1. rhombohedral Sn2Pb2SSeTe2 (space group R-3m), 4 + 4 superlattice: HSE calculated energy gap 0.4 eV
2. tetragonal VGe2 (space group I4/mmm): GGA-PBEsol enthalpy of formation -0.2 eV/atom
3. monoclinic HfTaTeSSe2 (space group Pm), 2 + 2 superlattice: rVV10 D(E) averaged from about 0.4 eV below to about 0.4 eV above EF 0.474 states/eV per atom
4. orthorhombic Ag2GeSTe2 (space group Cmc2_1): GW (G0W0@r²SCAN) calculated energy gap 0.7 eV
5. orthorhombic LaYScGaC (space group Pmm2), 2 + 2 superlattice: OFR2 (remark: doubtful: it includes the strain energy of another functional's geometry) enthalpy of formation -0.5 eV/atom
6. trigonal ZrSeTe (space group P-3m1): r²SCAN+D3(BJ) D(E) averaged from about 0.4 eV below to about 0.4 eV above EF 0.190 states/eV per atom
7. tetragonal PtAuNiGa (space group P4/mmm), 2 + 2 superlattice: optB88-vdW (remark: doubtful) D(E) averaged from about 0.4 eV below to about 0.4 eV above EF 0.717 states/eV per atom
8. tetragonal HgCu2SbSe4 (space group I-42m): PET-MAD-S 1.6 (machine-learned potential) G_VRH 6.59 GPa, polycrystalline Young's modulus (Hill) 19.01 GPa, c11 65.71 GPa, c12 50.17 GPa, c13 49.70 GPa, c33 68.90 GPa
9. tetragonal Cr4Ga (space group I4/m): AM05 D(E) averaged from about 0.4 eV below to about 0.4 eV above EF 0.689 states/eV per atom
10. tetragonal Cs2Cd2SbBi (space group P4mm): r²SCAN enthalpy of formation -0.5 eV/atom
11. beta-HgS (space group F-43m): Stillinger-Weber (force field) cell volume per atom 25 A^3/atom [experiment: volume = 25.05 Å³/atom (diffraction)]
12. tetragonal Ti4IrCu (space group P4/mmm): MACE-MPA-0 (machine-learned potential) G_VRH 66.37 GPa, polycrystalline Young's modulus (Hill) 174.7 GPa, c11 242.7 GPa, c12 121.8 GPa, c13 126.4 GPa, c33 195.2 GPa